First-principles data

BaRh<sub>2</sub>Ga<sub>3</sub> (space group Cmcm, no. 63) was studied in r2SCAN, where its average volume per atom equals 19.5 Å3/atom.
The (013) surface of VCrB2 (space group Amm2) (no spin) was studied in r2SCAN, where its specific surface energy equals 3.59 J/m2.
Within r2SCAN, Hf3InC2 (space group P63/mmc) is found to have a compression modulus of 160 GPa.
CsTlCaO<sub>3</sub> (space group Cmcm, no. 63) was studied in r²SCAN0, where its heat of formation equals -1.74 eV/atom.
Zn<sub>2</sub>SiO<sub>5</sub> (space group Imm2, no. 44) was studied in TASK, where its theoretical E<sub>g</sub>^dir − E<sub>g</sub> (TASK) equals 0.04 eV.
Within r²SCAN0, of the electrons alone, at long wavelengths, spinel ZnIn<sub>2</sub>O<sub>4</sub> is found to have a refractive index anisotropy (Δn) of 0.000 and an index of refraction of 1.922.
CuGa2AsTe2 (space group I-4m2) was studied in HSE06, where its average volume per atom equals 26.0 Å3/atom.
Within G0W0 from r²SCAN (with r²SCAN's spin-orbit coupling added), CuAu-type InGaAs<sub>2</sub> is found to have a theoretical minimum direct band gap (G0W0+SOC) of 0.60 eV and a theoretical G0W0+SOC direct–fundamental gap difference of 0.00 eV.
Within PBEsol, TiSn<sub>2</sub>O<sub>4</sub> (space group P4<sub>2</sub>/mbc, no. 135) is found to have a magnetization M of 0.00 μB/atom.
Within r²SCAN+rVV10, CsNdZnTe<sub>3</sub> (space group Cmcm, no. 63) is found to have an average volume per atom of 37.1 Å3/atom. Experimentally, it has a volume of 36.83 Å³/atom (153 K, diffraction).
Within r2SCAN, the (102) face of famatinite-type Cu<sub>3</sub>SbSe<sub>4</sub> is found to have an electron work function of 5.26 eV.
Within Boltzmann equation in the hybrid HSE06, with Zr's mass set to 178.5, Zr3Al3N (space group Fd-3m) (temperature: 300, mass of: Zr, mass: 178.5) (remark: without scattering by electrons; metallic, and in good metals electrons carry most of the heat; the lattice part leaves out scattering by electrons, so may be too high) is found to have a HSE06 Boltzmann-transport mean phonon thermal conductivity at 300 K with mass substitution on one element of 5.70 W/m·K, a largest principal value of the HSE06 BTE lattice thermal conductivity tensor at 300 K after mass substitution on one element of 5.70 W/m·K, a phonon thermal conductivity κ<sub>ph</sub> in the lowest-κ direction at 300 K, from the Boltzmann equation with the HSE06 hybrid functional and a modified mass for one element of 5.70 W/m·K, a ratio of maximum to minimum directional lattice thermal conductivity at 300 K from the Boltzmann transport equation with HSE06 and a modified atomic mass for one element of 1.00, an average isotopically pure lattice thermal conductivity at 300 K (BTE, HSE06, atomic mass of one element changed) of 5.97 W/m·K and an a-axis lattice thermal conductivity at 300 K (BTE, HSE06, atomic mass of one element modified) of 5.70 W/m·K.